CuCd(SeO3)2 in No. 14 | HSE06+D3 | theoretical band-gap energy 3.94 eV
russellite bismuth tungstate, on the r2SCAN structure | B3LYP | theoretical band-gap energy 3.74 eV
RbInS2 in C2/c, on the r2SCAN+rVV10 structure | HSE | theoretical band-gap energy 3.28 eV
beta-lead fluoride | HSE06+D3 | theoretical band-gap energy 5.72 eV [measured: band gap = 5.0 eV (cubic)]
Ba3Ta2Se9 in No. 14, on the r2SCAN+rVV10 structure | G₀W₀@HSE06 | theoretical band-gap energy 2.39 eV [measured: band gap = 1.6 eV (monoclinic Ba3TM2Se9 type, powder, 298 K, UV-vis diffuse reflectance)]
chromium(III) sulfate in No. 148 | rev-vdW-DF2 | theoretical band-gap energy 1.85 eV
SmCrO3 in Pnma | SCAN (remark: 4f levels left out) | theoretical band-gap energy 2.79 eV
cubic perovskite potassium tantalate, on the r2SCAN structure | HSE | theoretical band-gap energy 3.58 eV [measured: band gap = 3.42 eV]
CdCl2-type nickel iodide, on the r2SCAN+U+rVV10 structure | G₀W₀@r2SCAN (remark: by VASP) | theoretical band-gap energy 2.17 eV [measured: optical gap = 1.25 eV]
chalcopyrite CdSnP2 in I-42d, on the r2SCAN+rVV10 structure | GLLB-SC | theoretical band-gap energy 1.11 eV [measured: band gap = 1.17 eV]
ilmenite cobalt titanate | LAK | theoretical band-gap energy 1.52 eV [measured: band gap = 2.25 eV]
mercury indium sulfide thiospinel, on the r2SCAN structure | r2SCANh | theoretical band-gap energy 1.48 eV [measured: band gap = 2.0 eV (spinel)]
Na2ZnGe2Se6 in No. 140 | HSE06+D3 | theoretical band-gap energy 2.17 eV [measured: Na2ZnGe2Se6 (tetragonal): band gap = 2.36 eV]
hambergite (Be2(BO3)(OH)) | HSE | theoretical band-gap energy 7.72 eV
lithium metagermanate in No. 36 | optB88-vdW | theoretical band-gap energy 3.63 eV [measured: optical gap = 6.0 eV]
α-bismuth niobate | HSE06+D3 | theoretical band-gap energy 4.32 eV [measured: band gap = 3.08 eV (powder, diffuse reflectance)]
cubic double perovskite barium zinc tungstate, on the r2SCAN structure | G₀W₀@r2SCAN | theoretical band-gap energy 4.87 eV
Tl6SI4 in No. 128 | HSE | theoretical band-gap energy 2.34 eV [measured: band gap = 2.04 eV (direct)]
Na2CdSnS4 in No. 5, on the r2SCAN+rVV10 structure | CAM-B3LYP | theoretical band-gap energy 5.61 eV
rock-salt thulium arsenide in No. 225 | r2SCAN+rVV10 (remark: 4f levels left out) | theoretical band-gap energy 0.00 eV
CaI2 in P-3m1, on the r2SCAN+rVV10 structure | evGW0 | theoretical band-gap energy 6.47 eV [measured: band gap = 6.0 eV]
C-type dysprosium oxide | PBE0 (remark: 4f levels left out) | theoretical band-gap energy 6.20 eV [measured: band gap = 4.9 eV]
PtAs2 in Pa-3 | optB88-vdW | theoretical band-gap energy 0.00 eV [measured: band gap = 0.8 eV (thermal gap)]
bismuth tellurochloride in No. 186, on the r2SCAN+rVV10 structure | HSE06 with spin-orbit coupling | theoretical band-gap energy 0.77 eV [measured: band gap = 0.7 eV (polar hexagonal layered, optical spectroscopy)]